[rev-vdW-DF2] CoP (space group Pnma): mean atomic volume = 11 Å3/atom; vs experiment: volume 11.66 Å³/atom (diffraction)